Compound	Space group	Case	lab value	Method	Remark	Calculated band gap [eV]
ScGe2SbSe5	P3m1	-	-	HSEsol	-	0.84
Ti₂NbN₃(001) surface	I4/mmm	film 6.4 angstroms in thickness	-	DFT (PBE)	-	0.00
InSbSeTe2	R3m	-	-	HSE03	-	0.43
InGaS₃	R3c	-	InGaS3 (P61): band gap = 2.73 eV (imaging spectroscopic ellipsometry)	PW91	doubtful: the gap is so narrow that the bands may be crossed or inverted	0.04
wurtzite InAs(10-10) surface	P6₃mc	film 11.3 angstroms in thickness	InAs (wurtzite, P63mc): band gap = 0.44 eV (nanostructure, 300 K, polarized photocurrent spectroscopy)	hybrid DFT (HSE06)	-	1.11
KMg₄AsO₃	P-6m2	-	-	WC	-	1.36
CoNiGeSi(001) surface	P2₁	film 13.6 angstroms in thickness	-	DFT (PBEsol)	-	0.00
rutile SnO2	P42/mnm	(001) surface, 4.8 Å film	bulk SnO2 (rutile, P42/mnm): band gap = 3.59 eV	PBE0@PBE	-	2.75
Al2NP	R3m	(11-20) surface, 7.0 Å film	-	hybrid DFT (HSE06)	-	2.19
Cs2TiPCl	P-6m2	(11-20) surface, 6.4 Å film	-	hybrid DFT (HSE06)	-	1.35
SmOCl	P4/nmm	-	optical gap = 4.74 eV (tetragonal layered, DyOCl-type, powder, diffuse reflectance spectroscopy)	DFT (PBEsol)	-	0.00
zinc blende Si₀.₅Ge₀.₅(110) surface	F-43m	hydrogen-terminated film, 5.9 Å thick	Si0.5Ge0.5 (alloy, amorphous): optical gap = 1.45 eV (film, hydrogenated a-Si,Ge:H, about 50 at.% Ge, glow discharge, Tauc plot)	DFT (PBEsol)	-	1.44
GaAlO₃	Cm	-	GaAlO3 (alloy, R-3c): band gap = 6.45 eV (film, XPS energy-loss onset)	HSE06@PBE	-	4.97
In3GaN4	Cm	(010) surface, 8.6 Å film	-	optB88-vdW	-	0.59
In2Ga3PAs4	I-4m2	(100) surface, 6.1 Å film	-	DFT (PBEsol)	-	0.17
ordered In₀.₅Ga₀.₅P(11-20) surface	P3m1	film 8.0 angstroms in thickness	bulk In0.5Ga0.5P (alloy, F-43m): band gap = 1.9 eV (295 K)	DFT (PBEsol)	-	1.62